Calculated properties

When Li2ZnSnSe4 (Pc) is measured, the volume is 24.45 Å³/atom (296 K, diffraction). AM05 gives Li2ZnSnSe4 (space group Pc) a cell volume per atom of 25 Å^3/atom. r²SCAN0 predicts that Mn2Nb Laves phase has a cell volume per atom of 17 Å^3/atom. In the lab, FNa (Fm-3m) shows a volume of 12.44 Å³/atom (303 K, diffraction). GGA-PBEsol gives rock-salt FNa (space group Fm-3m, #225) a cell volume per atom of 12 Å^3/atom. When H2La (Fm-3m) is measured, the volume is 15.17 Å³/atom (diffraction). vdW-DF-cx predicts that cubic H2La has a cell volume per atom of 15 Å^3/atom. revPBE predicts that Sr(OH)2 (space group Pnma) (remark: it relaxed far from the starting structure) has a cell volume per atom of 14 Å^3/atom. In the lab, ClMoNa3O4 (P4/nmm) shows a volume of 16.66 Å³/atom (296 K, diffraction). GGA-PBEsol predicts that ClMoNa3O4 (space group P4/nmm, #129) has a cell volume per atom of 17 Å^3/atom. As measured, CeClMoO4 (Pc) has a volume of 15.71 Å³/atom (297 K, diffraction). GGA-PBEsol predicts that CeClMoO4 (space group Pc, #7) has a cell volume per atom of 15 Å^3/atom. Experiment gives CeN (Fm-3m) a volume of 15.73 Å³/atom (diffraction). PET-OMat (a learned potential that was trained on PBE), at its own relaxed structure and not DFT's gives cerium nitride (CeN) (space group Fm-3m, #225) a cell volume per atom of 16 Å^3/atom. Experiment gives AgInSe2 (I-42d) a volume of 27.27 Å³/atom (diffraction). vdW-DF3-opt2 gives tetragonal AgInSe2 a cell volume per atom of 28 Å^3/atom. In the lab, GdIr2 (Fd-3m) shows a volume of 17.93 Å³/atom (diffraction). r²SCAN+rVV10 predicts that C15 GdIr2 has a cell volume per atom of 18 Å^3/atom. GGA-PBE predicts that CGeTi2 MAX phase (space group P63/mmc, #194) has a cell volume per atom of 13 Å^3/atom. Measurements on MnO (Fm-3m) find a volume of 10.99 Å³/atom (diffraction). AM05 predicts that rock-salt MnO (space group Fm-3m, #225) has a cell volume per atom of 10 Å^3/atom. Experimentally, Sc5Pb3 (P63/mcm) has a volume of 23.90 Å³/atom (diffraction). SCAN gives Sc5Pb3 (space group P63/mcm) a cell volume per atom of 24 Å^3/atom. As measured, INa (Fm-3m) has a volume of 33.90 Å³/atom (diffraction). BLYP gives B1 INa a cell volume per atom of 37 Å^3/atom. As measured, BaSO4 (Pnma) has a volume of 14.44 Å³/atom (diffraction). PET-MAD (a learned potential that was trained on r²SCAN), at its own relaxed structure and not DFT's gives BaSO4 (space group Pnma) a cell volume per atom of 14 Å^3/atom. B3LYP predicts that spinel Cr2HgSe4 has a cell volume per atom of 24 Å^3/atom. revPBE predicts that B2CNi2Tm (space group I4/mmm, #139) has a cell volume per atom of 11 Å^3/atom. When Re2P (Pnma) is measured, the volume is 13.62 Å³/atom (diffraction). optB88-vdW gives rhenium phosphide (Re2P) (space group Pnma, #62) a cell volume per atom of 14 Å^3/atom. In the lab, La5Si3 (I4/mcm) shows a volume of 28.05 Å³/atom (diffraction). vdW-DF3-opt2 predicts that lanthanum silicide (La5Si3) (space group I4/mcm, #140) has a cell volume per atom of 27 Å^3/atom. In experiments on NiS (R3m), the volume is 14.02 Å³/atom (diffraction). BEEF-vdW gives millerite (NiS) (space group R3m, #160) a cell volume per atom of 14 Å^3/atom. As measured, Ag8SnSe6 (Pmn21) has a volume of 22.80 Å³/atom (diffraction). r²SCAN0 gives Ag8SnSe6 (space group Pmn21) (remark: it relaxed far from the starting structure) a cell volume per atom of 23 Å^3/atom. When ClIn (P213) is measured, the volume is 29.56 Å³/atom (diffraction). PBE0 predicts that alpha-ClIn (space group P213, #198) has a cell volume per atom of 31 Å^3/atom. Experimentally, HKO (P21/c) has a volume of 14.04 Å³/atom (diffraction). r²SCAN0 predicts that HKO (space group P21/c, #14) has a cell volume per atom of 13 Å^3/atom. GGA-PBE predicts that zinc-blende AlP (space group F-43m) has a cell volume per atom of 21 Å^3/atom.